PdFeCoNi in Pmmm / revPBE / magnetic moment per atom 1.39 μ_B/atom [experimental value: Fe0.25Co0.25Ni0.25Pd0.25 (alloy, Fm-3m): saturation moment per atom = 1.478 μB (magnetization isotherm at 50 K)]
WVO4 in No. 30 / SCAN / magnetic moment per atom 0.47 μ_B/atom
FeCoNi in I4mm / DFT-LDA / magnetic moment per atom 1.65 μ_B/atom [experimental value: Fe0.333Co0.333Ni0.333 (alloy, Fm-3m): saturation moment per atom = 1.702 μB (5 K, SQUID magnetometry)]
Ti2Cr2CN3 in Cmmm, 1 + 1 superlattice / GGA-PBEsol / magnetic moment per atom 0.35 μ_B/atom
Ni6FePt in No. 225, 1/1 SL / revPBE / magnetic moment per atom 0.89 μ_B/atom
Co2AgPd in P-6m2, 1 + 1 superlattice / GGA-PBE / magnetic moment per atom 0.97 μ_B/atom
FeBr2, free-standing 2D crystal, two stacked monolayers, same orientation, bromine above deeper-lying bromine / DFT-LDA / magnetic moment per atom 1.33 μ_B/atom
NbMoSSeTe2 in No. 156, 2/2 SL / rev-vdW-DF2 / magnetic moment per atom 0.03 μ_B/atom
Fe3Ni in No. 123 / GGA-PBEsol / magnetic moment per atom 2.08 μ_B/atom
VTe2, free-standing 2D crystal, double layer, interlayer rotation 180°, Te–Te eclipsed across the interface / LDA (VWN) / magnetic moment per atom 0.11 μ_B/atom
VS2, free-standing 2D crystal, double layer, interlayer rotation 180°, S–S eclipsed across the interface / DFT-LDA / magnetic moment per atom 0.00 μ_B/atom
EuSrAg2As2 in No. 164 / GGA-PBEsol / magnetic moment per atom 1.17 μ_B/atom
WVSe2Te2 in No. 156 / vdW-DF-C09 / magnetic moment per atom 0.14 μ_B/atom
FeCoB2 in Pmn21 / r²SCAN / magnetic moment per atom 0.31 μ_B/atom
MoVSe4 in No. 187 / r²SCAN / magnetic moment per atom 0.17 μ_B/atom
CoCu in P-3m1 / DFT-LDA / magnetic moment per atom 0.83 μ_B/atom
Mo2Co3Pt3 in P-4m2 / GGA-PBE / magnetic moment per atom 0.35 μ_B/atom
Mn6InGaC2 in No. 225, 1/1 SL / DFT-LDA / magnetic moment per atom 0.74 μ_B/atom
CoCl2, free-standing 2D crystal, two stacked monolayers, same orientation, chlorine above deeper-lying chlorine / LDA+U / magnetic moment per atom 1.00 μ_B/atom
CoRhNi2Cu2 in No. 25, 2/2 SL / GGA-PBEsol / magnetic moment per atom 0.58 μ_B/atom
Cr2Se2Te, sheet, two layers, parallel, Te over a deeper Se / r2SCAN+rVV10 / magnetic moment per atom 1.20 μ_B/atom
RuIrCo in No. 156 / PW91 (remark: doubtful) / magnetic moment per atom 0.43 μ_B/atom
V2TaNbO8 in No. 115, 1/1 SL / PBE+U / magnetic moment per atom 0.33 μ_B/atom
MnFeS2O8 in No. 12, 1/1 SL / LAK / magnetic moment per atom 0.75 μ_B/atom
Heusler Co2MnTi in Fm-3m / r²SCAN (remark: doubtful) / magnetic moment per atom 1.25 μ_B/atom
MnBi2Te4, free-standing 2D crystal / r2SCAN+rVV10 / magnetic moment per atom 0.71 μ_B/atom
KCuMnS2 in No. 119 / optB86b-vdW+U / magnetic moment per atom 1.00 μ_B/atom
ZrAlFe4 in No. 51, 2/2 SL / GGA-PBE / magnetic moment per atom 1.07 μ_B/atom
SrFeO2 in No. 123 / revPBE / magnetic moment per atom 0.75 μ_B/atom
Cr4CN3 in Cmmm / revTPSS (remark: not the ground state) / magnetic moment per atom 0.95 μ_B/atom
Fe2Co2NiPt in No. 99, 1/1 SL / r²SCAN / magnetic moment per atom 1.72 μ_B/atom
Fe2PdPtNi4 in Pmm2, 1 + 1 superlattice / GGA-PBEsol / magnetic moment per atom 1.16 μ_B/atom